Computed values

Formula, Symmetry, Case, Method, Remark, Result, experimental value
CuSnO2, "P4mm, #99", "free-standing 2D crystal, 3L", PBE+D3(BJ), "doubtful: the k-mesh, or the interpolation on it, may be too coarse", workfunction 5.18 eV, -
AgBiAsI, "P3m1, #156", "(11-20) surface plane, slab thickness = 8.5 Å", PET-OMat-S (machine-learned potential), -, surface energy γ 0.21 J/m2, -
ReO3-type WO3, -, "point defect Vac(W) (q = 0), periodic cell with 32 atoms", r2SCAN, -, net magnetic moment of the simulation cell (spin only) 6 Bohr magnetons; largest atomic spin magnetic moment 0.792 Bohr magnetons, -
Tl2ClBr, R-3m, "(11-20) surface, 6.8 Å film", HSE06, -, calculated electronic band gap 2.64 eV, -
NaSnS2, R-3m, "(11-20) surface, 7.7 Å film", PBEsol, -, electron affinity (EA) 3.70 eV, -
Nb3B2, P4/mbm, -, optB88-vdW, -, density of states N(E) averaged over approximately EF ± 0.4 eV 0.312 states/eV per atom, -
TiNiSi2, Pmn21, "(100) surface, 7.6 Å film", vdW-DF2, -, workfunction 4.26 eV, -
ZrSSe, P3m1, "sheet, 1 layer", rSCAN, doubtful: it includes the strain energy of another functional's geometry, E_f -1.69 eV/atom, -
ordered Mg0.5Zn0.5O, "P3m1, #156", "point defect N(O) (site 6 of 6), substituted fraction x = 1/18", PBEsol, doubtful, energy of substitution 4.44 eV, -
WAs2, "C2/m, #12", "(100) surface plane, slab thickness = 4.0 Å", PBEsol, -, average nearest-neighbour interatomic distance 2.530 Å; distance between the top and bottom atomic planes of the slab 2.217 Å; shortest interatomic distance 2.526 Å, -
LaYTa2O8, "P2, #3", "point defect W(Ta) (site 2 of 2), substituted fraction x = 1/4", MS2, -, calculated width of the largest electronic gap close to EF 2.984 eV; calculated HOMO-LUMO energy gap ΔEHL 0.561 eV, -
CaIn2, "P6_3/mmc, #194", "(11-20) surface plane, slab thickness = 4.9 Å", PBEsol, -, surface energy γ 0.86 J/m2, -
fluorite-type CoSi2, Fm-3m, -, PBEsol, -, cell volume per atom 12.5 Å^3/atom, volume = 12.87 Å³/atom (diffraction)
Sc3Au3Ga8, C2/m, "neutral Au vacancy (10-fold site), 28-atom cell, from the pure elements", PBE, -, formation energy 0.33 eV, -
Ba2SnPbZr4O12, "Amm2, #38", -, MACE-MPA-0 (machine-learned potential), -, "polycrystalline shear modulus in the Voigt-Reuss-Hill approximation 56.59 GPa; VRH Young's modulus 148.1 GPa; maximum zone-centre vibrational frequency of the computational cell 750.0 cm-1; ν (Hill average) 0.309; speed of sound (longitudinal, polycrystalline) 5.711 km s⁻¹; isotropic aggregate VS 3.005 km s⁻¹", -
ordered NaSbTe0.5Se1.5, "Pm, #6", -, LDA, -, alloy formation enthalpy from the R-3m parent compounds NaSbTe2 and NaSbSe2 9.216 meV per atom, -
LiH2N, C2, "neutral H vacancy (site 1 of 2), 32-atom cell", PBE, -, net magnetic moment of the simulation cell (spin only) 1 Bohr magnetons, -
VNiSi, "F-43m, #216", -, PBEsol, -, elastic modulus C12 140.7 GPa; elastic modulus C44 92.59 GPa; largest atomic spin magnetic moment 0.726 Bohr magnetons, -
ordered Al0.25Ga0.75P, "P-43m, #215", -, PBEsol+D3, doubtful: it includes the strain energy of another functional's geometry, alloy formation enthalpy from the F-43m parent compounds AlP and GaP 3.267 meV per atom, -
Cu2PtWO6, "R-3, #148", "point defect Vac(W) (q = 0), periodic cell with 40 atoms", PBEsol, "doubtful: the moment doesn't fit the electron count, so bands are partly filled on this k-mesh", net magnetic moment of the simulation cell (spin only) 2.546 Bohr magnetons; largest atomic spin magnetic moment 0.199 Bohr magnetons, -
KLaZrSnO6, "I4/mmm, #139", -, PBE0+D3(BJ)-ATM, doubtful: it includes the strain energy of another functional's geometry, alloy formation enthalpy from the P4/mmm parent compounds KLaSn2O6 and KLaZr2O6 -16.88 meV per atom, -
PtS, -, "slab cut parallel to the (101) plane, roughly 9 Å in thickness, outermost S sites occupied by O", PBEsol, -, ionisation energy 5.32 eV, -
Nb2GeSe, Imm2, "(100) surface, 3.4 Å film", PBE+SOC, -, density of states N(E) averaged over approximately EF ± 0.2 eV 1.013 states/eV per atom, -
Hf4ZrAl3, "P-6m2, #187", -, SevenNet-0 (machine-learned potential), -, cell volume per atom 20.2 Å^3/atom, -